Calculated properties

With DFT-LDA, we obtain for ZnInAsTe [R3m, #160] (remark: doubtful: the gap is so narrow that the bands may be inverted) a directionally averaged hole effective mass (harmonic mean) of 0.392 m_e.
With HSE06 hybrid DFT, we obtain for In₂LaPt [Cmcm, #63] (at the lattice parameters of Mg₂LaPt) a DOS within ~0.2 eV of EF of 0.530 states/eV per atom.
With MACE-MPA-0 (machine-learned potential), we obtain for CuGaTi2O6 [R3] (-1.2% biaxial strain in the (10-10) plane) a volume per atom of 10.4 Å3/atom.
With HSE12s, we obtain for ordered Ba₀.₇₅Sr₀.₂₅Mg [P4/mmm, #123] (+1.5% axial strain in the [001] direction) a calculated band gap of 0.00 eV.
Calculations on KVF₂Cl₂ [P4/mmm, #123] with r2SCAN meta-GGA yield a volume per atom of 20.3 Å3/atom.
Calculations on ordered Zr₀.₅Ti₁.₅B [P1, #1] (ordered, space group P1, 46% unlike pairs) with OFR2 (remark: doubtful: it includes the strain energy of another functional's geometry) yield a total energy with respect to the Cm-ordered phase of 1.698 meV atom⁻¹.
With DFT (PBEsol), we obtain for Ti2AlN [P63/mmc] (+1.6% uniaxial strain along [0001]) a volume per atom of 13.0 Å3/atom.
Calculations on orthorhombic tricopper germanide (biaxial ε∥ = -1%, (001) plane) with BEEF-vdW yield a DOS within ~0.2 eV of EF of 0.274 states/eV per atom.
With r2SCAN+D4, we obtain for C₅H₁₀N₁₀O₂ [P1̄, #2] (remark: doubtful) an electron band mass of 6.20 m_e.
With MACE-MPA-0 (machine-learned potential), we obtain for Ti2Pt6B [Fm-3m] a ΔEf of -0.62 eV atom⁻¹.
Calculations on TlGeS₃ [P3̄1m, #162] with r2SCAN+D3(BJ) yield an electron band mass of 0.16 m_e.
With r2SCAN meta-GGA, we obtain for NiVSb₂ [P6₃/mmc, #194] a DOS within ~0.2 eV of EF of 0.632 states/eV per atom, an arithmetic mean of the Voigt and Reuss shear moduli of 59.49 GPa, a Young's modulus (Voigt–Reuss–Hill average) of 153.1 GPa, a single-crystal elastic constant C11 of 172.3 GPa, a single-crystal elastic constant C12 of 78.19 GPa and a single-crystal elastic constant C13 of 96.52 GPa.
Calculations on Pb2SnS3 [Pmmn] (+1% biaxial strain in the (001) plane) with HSE06 hybrid DFT yield an out-of-plane strain ε⊥ for the (001) orientation of -0.024 %.
With MACE-MPA-0 (machine-learned potential), we obtain for Cu₄In₃Sn₃Sb₂ [R3m, #160] a frequency of the lowest Γ-point optical mode (negative values denote imaginary frequencies) of 26.70 cm-1.
With DFT (PBEsol), we obtain for SrAuSn₂ [Cmcm, #63] a DOS within ~0.2 eV of EF of 0.350 states/eV per atom.
With r2SCAN meta-GGA, we obtain for ordered Ga₀.₅Al₀.₅Sb₀.₂₅As₀.₇₅ [P3m1, #156] an electron band mass of 0.13 m_e.
Calculations on ZrCo₃ [Pm3̄m, #221] (at the lattice parameters of ZrIr₃) with SevenNet-l3i5 (machine-learned potential) yield a polycrystalline longitudinal sound velocity of 3.600 km/s, an isotropic aggregate VS of 1.658 km/s and a θD from the mean sound velocity of 221.5 K.
With vdW-DF, we obtain for WCoRu3 [Cm] (-0.5% uniaxial strain along [001]) a DOS within ~0.2 eV of EF of 1.010 states/eV per atom.
Calculations on PbSrBiSbO₆ [F4̄3m, #216] with MS-PBEl yield a directionally averaged hole effective mass (harmonic mean) of 0.616 m_e.
With r2SCAN meta-GGA, we obtain for ordered LiMg₀.₅Cd₀.₅N [R3m, #160] (at the lattice parameters of Li₂MgZnN₂) an electron band mass of 0.23 m_e.
Calculations on HfPdSb [P6̄2m, #189] (biaxial ε∥ = +1%, (0001) plane) with DFT (PBEsol) yield a DOS within ~0.2 eV of EF of 0.742 states/eV per atom, a strain energy per atom of 1.551 meV atom⁻¹ and an average in-plane normal stress (+ tensile, − compressive) of 1.433 GPa.
With rigid-ion Morse (force field), we obtain for SrCu₂O₂ [I4₁/amd, #141] (biaxial ε∥ = -1%, (100) plane) a strain energy per atom of 1.646 meV atom⁻¹ and an average in-plane normal stress (+ tensile, − compressive) of -1.988 GPa.
Calculations on Heusler VCo₂Ga with PET-OMat-S (machine-learned potential) yield a volume per atom of 12.0 Å3/atom. In experiments on it, the volume is 12.08 Å³/atom (diffraction).
Calculations on Hg₆S₅Se [P31m, #157] with HSE06 hybrid DFT (remark: doubtful: it includes the strain energy of another functional's geometry) yield a ΔEf of -0.23 eV atom⁻¹.